PET-MAD-S 1.6 (machine-learned potential) run on CaHgBi (space group F-43m) finished: shear modulus (Hill average) = 2.56 GPa, Young's modulus (Hill average) = 7.56 GPa, elastic constant C11 = 52.61 GPa, elastic constant C12 = 47.05 GPa, elastic constant C44 = 2.43 GPa, Poisson's ratio (Hill average) = 0.474
PBE run on tin(IV) nitride (space group I4̄3d) finished: shear modulus (Hill average) = 43.65 GPa, Young's modulus (Hill average) = 111.1 GPa, elastic constant C11 = 107.8 GPa, elastic constant C12 = 68.56 GPa, elastic constant C44 = 73.93 GPa; vs experimental value: Sn3N4 (γ, spinel, Fd-3m): shear modulus 64 GPa (nanoindentation)
PET-OMAD-S (machine-learned potential) run on PbSi₃Ge₄ (space group Pmm2) finished: shear modulus (Hill average) = 32.49 GPa, Young's modulus (Hill average) = 83.43 GPa, Poisson's ratio (Hill average) = 0.284, longitudinal speed of sound in a polycrystal = 4.562 km/s, transverse speed of sound in a polycrystal = 2.506 km/s, elastic Debye temperature = 291.0 K
SevenNet-l3i5 (machine-learned potential) run on W₃V₂Zr (space group Cmmm) finished: shear modulus (Hill average) = 45.53 GPa, Young's modulus (Hill average) = 128.1 GPa
PBEsol run on Hg₃SSeTe (space group P3m1) finished: shear modulus (Hill average) = 14.08 GPa, Young's modulus (Hill average) = 38.53 GPa, elastic constant C11 = 68.34 GPa, elastic constant C12 = 42.08 GPa, elastic constant C13 = 34.77 GPa, elastic constant C33 = 79.77 GPa
SevenNet-0 (machine-learned potential) run on AlGaInP₃ (space group Cm) finished: shear modulus (Hill average) = 31.30 GPa, Young's modulus (Hill average) = 82.21 GPa, Poisson's ratio (Hill average) = 0.313, Vickers hardness (empirical estimate) = 4.726 GPa, longitudinal speed of sound in a polycrystal = 5.545 km/s, transverse speed of sound in a polycrystal = 2.891 km/s
SevenNet-0 (machine-learned potential) run on Sn₂GaAuO₆ (space group R3) finished: shear modulus (Hill average) = 28.29 GPa, Young's modulus (Hill average) = 79.26 GPa, elastic constant C11 = 237.3 GPa, elastic constant C12 = 133.9 GPa, elastic constant C13 = 86.87 GPa, elastic constant C33 = 156.6 GPa
MACE-MPA-0 (machine-learned potential) run on Ni₃Pt₂Fe₂ (space group I4/mmm) finished: shear modulus (Hill average) = 82.15 GPa, Young's modulus (Hill average) = 216.1 GPa, elastic constant C11 = 347.8 GPa, elastic constant C12 = 86.88 GPa, elastic constant C13 = 163.5 GPa, elastic constant C33 = 236.3 GPa
EAM (force field) run on Cu₂NiCo₃ (space group Cm) finished: shear modulus (Hill average) = 65.43 GPa, Young's modulus (Hill average) = 171.8 GPa, Poisson's ratio (Hill average) = 0.313, longitudinal speed of sound in a polycrystal = 5.201 km/s, transverse speed of sound in a polycrystal = 2.715 km/s, elastic Debye temperature = 402.9 K
LDA run on AlYN₂ (space group R3̄m) finished: shear modulus (Hill average) = 103.8 GPa, Young's modulus (Hill average) = 266.3 GPa, elastic constant C11 = 358.1 GPa, elastic constant C12 = 140.6 GPa, elastic constant C13 = 100.6 GPa
PET-OMat-S (machine-learned potential) run on ordered Sn₀.₁Si₀.₉ (space group Imm2) finished: shear modulus (Hill average) = 52.94 GPa, Young's modulus (Hill average) = 129.8 GPa, Poisson's ratio (Hill average) = 0.226, Vickers hardness (empirical estimate) = 7.994 GPa, longitudinal speed of sound in a polycrystal = 7.246 km/s, transverse speed of sound in a polycrystal = 4.311 km/s
PET-MAD-S 1.6+D3(BJ) (machine-learned potential) run on PbSi₄C₅ (space group I4̄m2) finished: shear modulus (Hill average) = 139.1 GPa, Young's modulus (Hill average) = 335.7 GPa, elastic constant C11 = 424.7 GPa, elastic constant C12 = 29.87 GPa, elastic constant C13 = 121.2 GPa, elastic constant C33 = 321.4 GPa
MACE-MPA-0 (machine-learned potential) run on La2MnN2Cl2 (space group I4/mmm) (remark: doubtful: it relaxed to a cell whose proportions differ from the given one's by over 8%) finished: shear modulus (Hill average) = 26.77 GPa, Young's modulus (Hill average) = 65.23 GPa, elastic constant C11 = 163.0 GPa, elastic constant C12 = 63.89 GPa, elastic constant C13 = 21.66 GPa, elastic constant C33 = 15.75 GPa
MACE-MPA-0 (machine-learned potential) run on ordered Ta₀.₅Nb₀.₅ (space group Pm3̄m), cell parameters taken from TaW finished: shear modulus (Hill average) = 34.23 GPa, Young's modulus (Hill average) = 98.55 GPa, elastic constant C11 = 345.7 GPa, elastic constant C12 = 233.8 GPa, elastic constant C44 = 24.37 GPa, Poisson's ratio (Hill average) = 0.439
SevenNet-l3i5 (machine-learned potential) run on TiHf₂N₂O (space group I4/mmm) finished: shear modulus (Hill average) = 83.50 GPa, Young's modulus (Hill average) = 224.9 GPa, elastic constant C11 = 325.7 GPa, elastic constant C12 = 209.6 GPa, elastic constant C13 = 156.9 GPa, elastic constant C33 = 525.0 GPa
MACE-MPA-0 (machine-learned potential) run on Nb₂TiHfN₄ (space group P2/m) finished: shear modulus (Hill average) = 117.6 GPa, Young's modulus (Hill average) = 310.9 GPa, Poisson's ratio (Hill average) = 0.322, longitudinal speed of sound in a polycrystal = 7.065 km/s, transverse speed of sound in a polycrystal = 3.618 km/s, elastic Debye temperature = 545.6 K
PET-OMat-S (machine-learned potential) run on Fe3Si (space group Fm-3m) finished: shear modulus (Hill average) = 96.93 GPa, Young's modulus (Hill average) = 248.8 GPa, elastic constant C11 = 264.4 GPa, elastic constant C12 = 154.5 GPa, elastic constant C44 = 141.7 GPa, Poisson's ratio (Hill average) = 0.283; vs experimental value: shear modulus 88 GPa (experimental value quoted from Rausch and Kayser), Young's modulus 203.07 GPa, C11 232 GPa (single crystal, 293 K, ultrasonic), C12 156.27 GPa (DO3), C44 135 GPa (single crystal, 293 K, ultrasonic)
PBE run on InGaSb2 (space group P3m1) (remark: doubtful) finished: shear modulus (Hill average) = 22.43 GPa, Young's modulus (Hill average) = 56.58 GPa, elastic constant C11 = 71.32 GPa, elastic constant C12 = 26.03 GPa, elastic constant C13 = 18.49 GPa, elastic constant C33 = 87.00 GPa
PET-OMAD-S (machine-learned potential) run on ordered ZrGa₁.₅Al₁.₅ (space group P4̄m2) finished: shear modulus (Hill average) = 51.56 GPa, Young's modulus (Hill average) = 130.9 GPa, elastic constant C11 = 149.0 GPa, elastic constant C12 = 66.89 GPa, elastic constant C13 = 68.43 GPa, elastic constant C33 = 145.9 GPa
SevenNet-0 (machine-learned potential) run on TaSi₄Ge₅ (space group I4̄m2) finished: shear modulus (Hill average) = 16.26 GPa, Young's modulus (Hill average) = 46.01 GPa, elastic constant C11 = 112.2 GPa, elastic constant C12 = 66.94 GPa, elastic constant C13 = 81.92 GPa, elastic constant C33 = 133.2 GPa
MACE-MPA-0+D3(BJ) (machine-learned potential) run on Sn2S3Se (space group P3m1) finished: shear modulus (Hill average) = 22.16 GPa, Young's modulus (Hill average) = 55.61 GPa, elastic constant C11 = 122.0 GPa, elastic constant C12 = 41.28 GPa, elastic constant C13 = 8.94 GPa, elastic constant C33 = 40.41 GPa
PET-OMat-S (machine-learned potential) run on CoTi (space group Pm3̄m) (remark: not the ground state) finished: shear modulus (Hill average) = 62.05 GPa, Young's modulus (Hill average) = 163.1 GPa, elastic constant C11 = 221.3 GPa, elastic constant C12 = 108.4 GPa, elastic constant C44 = 66.10 GPa, Poisson's ratio (Hill average) = 0.314; vs experimental value: shear modulus 54 GPa, Young's modulus 143 GPa, C11 203 GPa (rectangular parallelepiped resonance), C12 129 GPa (rectangular parallelepiped resonance), C44 68 GPa (rectangular parallelepiped resonance)
MACE-MPA-0 (machine-learned potential) run on CuAgO₄ (space group Imma) finished: shear modulus (Hill average) = 7.19 GPa, Young's modulus (Hill average) = 20.18 GPa, Poisson's ratio (Hill average) = 0.402, longitudinal speed of sound in a polycrystal = 3.104 km/s, transverse speed of sound in a polycrystal = 1.255 km/s, elastic Debye temperature = 174.4 K
PET-OMat-S (machine-learned potential) run on AlCuNiW (space group P4mm) finished: shear modulus (Hill average) = 83.11 GPa, Young's modulus (Hill average) = 216.7 GPa, elastic constant C11 = 277.1 GPa, elastic constant C12 = 140.4 GPa, elastic constant C13 = 156.1 GPa, elastic constant C33 = 208.4 GPa
PET-OMat-S (machine-learned potential) run on GeSnSeTe (space group R3m) finished: shear modulus (Hill average) = 16.81 GPa, Young's modulus (Hill average) = 42.33 GPa, elastic constant C11 = 65.42 GPa, elastic constant C12 = 19.25 GPa, elastic constant C13 = 20.32 GPa, elastic constant C33 = 30.57 GPa
MACE-MPA-0 (machine-learned potential) run on MnFePb4 (space group I422) finished: shear modulus (Hill average) = 19.31 GPa, Young's modulus (Hill average) = 51.70 GPa, elastic constant C11 = 82.68 GPa, elastic constant C12 = 39.11 GPa, elastic constant C13 = 40.41 GPa, elastic constant C33 = 75.57 GPa
PBE run on AlGa₂As₃ (space group I4̄m2) finished: shear modulus (Hill average) = 40.42 GPa, Young's modulus (Hill average) = 99.89 GPa, Poisson's ratio (Hill average) = 0.236, Vickers hardness (empirical estimate) = 6.104 GPa, longitudinal speed of sound in a polycrystal = 5.056 km/s
SevenNet-0 (machine-learned potential) run on TiCsOSe (space group Pmm2) finished: shear modulus (Hill average) = 9.16 GPa, Young's modulus (Hill average) = 25.32 GPa, Poisson's ratio (Hill average) = 0.382, longitudinal speed of sound in a polycrystal = 3.398 km/s, transverse speed of sound in a polycrystal = 1.486 km/s, elastic Debye temperature = 165.3 K
PBE run on potassium iodide (space group P6₃/mmc), 1 GPa finished: shear modulus (Hill average) = 6.14 GPa, Young's modulus (Hill average) = 16.26 GPa, elastic constant C11 = 20.03 GPa, elastic constant C12 = 13.04 GPa, elastic constant C13 = 11.68 GPa; vs experimental value: KI (Fm-3m) at ambient pressure: shear modulus 6.21 GPa, Young's modulus 14 GPa
PBE run on rock-salt strontia finished: shear modulus (Hill average) = 63.35 GPa, Young's modulus (Hill average) = 155.1 GPa, elastic constant C11 = 185.2 GPa, elastic constant C12 = 48.12 GPa, elastic constant C44 = 60.10 GPa; vs experimental value: shear modulus 58.7 GPa, Young's modulus 142.3 GPa (300 K, Hill average of single-crystal elastic constants), C11 170 GPa (298 K), C12 43.5 GPa (rock salt, single crystal), C44 56 GPa (NaCl type, single crystal, 298 K, adiabatic)
SevenNet-l3i5 (machine-learned potential) run on Ir₃ZrB₂ (space group P6/mmm) finished: shear modulus (Hill average) = 76.92 GPa, Young's modulus (Hill average) = 211.1 GPa, elastic constant C11 = 377.5 GPa, elastic constant C12 = 202.2 GPa, elastic constant C13 = 252.6 GPa, elastic constant C33 = 311.7 GPa
Stillinger-Weber (force field) run on Hg₃CdS₃Te (space group P3m1) finished: shear modulus (Hill average) = 22.19 GPa, Young's modulus (Hill average) = 59.07 GPa, elastic constant C11 = 86.75 GPa, elastic constant C12 = 43.19 GPa, elastic constant C13 = 41.80 GPa, elastic constant C33 = 97.93 GPa